AgBiO2 [C2/m]
functional: MACE-MPA-0 (machine-learned potential)
E_form: -0.9 eV atom⁻¹

Ti2NbN3 [Pmmm]
functional: DFT (LDA)
remark: doubtful: it includes the strain energy of another functional's geometry
E_form: -1.9 eV atom⁻¹

K4RuIrO6 [C2]
functional: SevenNet-l3i5 (machine-learned potential)
E_form: -1.1 eV atom⁻¹

Sn3Ge3Si4 [Imm2]
functional: SCAN
remark: doubtful: it includes the strain energy of another functional's geometry
E_form: 0.1 eV atom⁻¹

CdZn3Se2Te2 [Pm]
functional: MACE-MPA-0 (machine-learned potential)
E_form: -0.6 eV atom⁻¹

ScCoBC [P4mm]
functional: rVV10
remark: doubtful: it includes the strain energy of another functional's geometry
E_form: -0.3 eV atom⁻¹

CHfSiO6 [P1]
functional: DFT-PBEsol
E_form: -2.5 eV atom⁻¹

InHfN2F [P-6m2]
functional: DFT (LDA)
remark: doubtful: it includes the strain energy of another functional's geometry
E_form: -1.1 eV atom⁻¹

InAlPSb [R3m]
functional: DFT-PBEsol
E_form: -0.2 eV atom⁻¹

zinc germanium diarsenide [R3m]
functional: r2SCAN+D3(BJ)
remark: doubtful: it includes the strain energy of another functional's geometry
E_form: -0.1 eV atom⁻¹
measured: ZnGeAs2 (I-42d): formation enthalpy -73.2 kJ/mol

cubic perovskite barium metatitanate
functional: DFT (LDA)
remark: doubtful: it includes the strain energy of another functional's geometry
E_form: -3.5 eV atom⁻¹
measured: BaTiO3 (P4mm): formation enthalpy -1660 kJ/mol (298 K, Barin's thermochemical tables)

Ti4Ni4GeSi3 [Pm]
functional: WC
remark: doubtful: it includes the strain energy of another functional's geometry
E_form: -0.9 eV atom⁻¹